First-principles data

| compound | space group | case | method | result | experimental value |
|---|---|---|---|---|---|
| In2S3 | R-3c | - | PBE | lattice constant a 6.664 Å; lattice constant c 17.89 Å; density 4.720 g/cm³; mean distance to the nearest neighbour 2.593 Å; mean distance from In to its 6 nearest neighbours 2.664 Å | a = 6.561, c = 17.57 Å (diffraction); In2S3 (β, I41/amd): density = 4.63 g/cm³ (300 K) |
| ZrSi2 | Fddd, orthorhombic | (001) surface plane, t_film = 6.7 Å | RPBE | work function 3.37 eV | ZrSi2 (Cmcm): work function = 3.9 eV |